{"formula": "chalcopyrite magnesium silicon arsenide", "sg": "I-42d, tetragonal", "case": "+2.25% shear strain between [100] and [001]", "expt.": "unstrained MgSiAs2 (I-42d): band gap 1.83 eV", "xc": "GGA-PBEsol", "computed band-gap energy [eV]": 1.03}
{"formula": "indium(III) phosphate (InPO4)", "sg": "P6_222, hexagonal", "expt.": "InPO4 (Cmcm): band gap 3.8 eV", "xc": "TASK", "computed band-gap energy [eV]": 5.38}
{"formula": "SnSi6C3Ge4", "sg": "Imm2, orthorhombic", "xc": "GFN1-xTB (tight binding)", "computed band-gap energy [eV]": 0.00}
{"formula": "Cu2BiAlSe4", "sg": "I-42m, tetragonal", "xc": "HSE", "computed band-gap energy [eV]": 0.84}
{"formula": "Si2CO6", "sg": "C2, monoclinic", "case": "+1.5% biaxial strain in the (001) plane", "xc": "HSE", "computed band-gap energy [eV]": 8.07}
{"formula": "KPbTa2O6", "sg": "Fm-3m, cubic", "xc": "GGA-PBEsol", "computed band-gap energy [eV]": 0.00}
{"formula": "FeNi4Zn3", "sg": "P4/mmm, tetragonal", "case": "+1% biaxial strain in the (001) plane", "xc": "r²SCAN", "computed band-gap energy [eV]": 0.00}
{"formula": "C2N4O4Te3", "sg": "C2/c, monoclinic", "xc": "PBEsol+D3", "computed band-gap energy [eV]": 0.79}
{"formula": "lithium hexafluorohafnate (Li2HfF6)", "sg": "P-31m, trigonal", "case": "at 3 GPa", "xc": "vdW-DF3-opt2", "computed band-gap energy [eV]": 7.65}
{"formula": "Nb4CdGaC2", "sg": "P-6m2, hexagonal", "xc": "AM05", "computed band-gap energy [eV]": 0.00}
{"formula": "Ru2BC", "sg": "P-6m2, hexagonal", "xc": "HSEsol", "computed band-gap energy [eV]": 0.00}
{"formula": "orpiment (As2S3)", "sg": "P21/c", "case": "+2% biaxial strain in the (010) plane", "expt.": "unstrained As2S3 (monoclinic, P21/c): band gap 2.5 eV", "xc": "HSE06+D3(BJ)", "computed band-gap energy [eV]": 2.84}
{"formula": "GdSb2", "sg": "P4/nmm", "xc": "PBEsol+U", "computed band-gap energy [eV]": 0.00}
{"formula": "ordered Hg0.75Zn0.25Se", "sg": "Amm2, orthorhombic", "case": "+1.5% biaxial strain in the (100) plane", "xc": "r²SCAN", "computed band-gap energy [eV]": 0.00}
{"formula": "Mg6Zn3HgS2Te8", "sg": "Cm, monoclinic", "case": "+2% biaxial strain in the (100) plane", "xc": "GGA-PBEsol", "computed band-gap energy [eV]": 0.65}
{"formula": "AgHg2InS4", "sg": "Cm, monoclinic", "xc": "r²SCAN+D4", "remark": "doubtful: the gap is so narrow that the bands may be crossed or inverted", "computed band-gap energy [eV]": 0.05}
{"formula": "La2Ni3ZnSb4", "sg": "P-4m2, tetragonal", "case": "-1% uniaxial strain along [110]", "xc": "HSE", "computed band-gap energy [eV]": 0.00}
{"formula": "Na4NpO5", "sg": "I4/m, tetragonal", "xc": "PBEsol+SOC", "computed band-gap energy [eV]": 0.61}
{"formula": "V3Se4", "sg": "P-1, triclinic", "case": "+1.5% uniaxial strain along [001], other dimensions held", "xc": "GGA-PBEsol", "computed band-gap energy [eV]": 0.00}
{"formula": "C6H3Cl3", "sg": "C2/c, monoclinic", "case": "at 3 GPa", "xc": "HSE06+D3", "computed band-gap energy [eV]": 4.31}
{"formula": "RbMg4PAs2", "sg": "P4/mmm, tetragonal", "case": "on the lattice of CsMg4PAs2", "xc": "HSE", "computed band-gap energy [eV]": 1.99}
{"formula": "GaAl4P4As", "sg": "I-4, tetragonal", "xc": "HSE", "computed band-gap energy [eV]": 2.25}
{"formula": "hydrogen bromide phase III", "sg": "Cmc2_1, orthorhombic", "case": "-2.4% biaxial strain in the (001) plane", "xc": "HSE06@PBE", "computed band-gap energy [eV]": 5.80}
{"formula": "FeCoIn", "sg": "I4mm, tetragonal", "xc": "HISS", "computed band-gap energy [eV]": 0.00}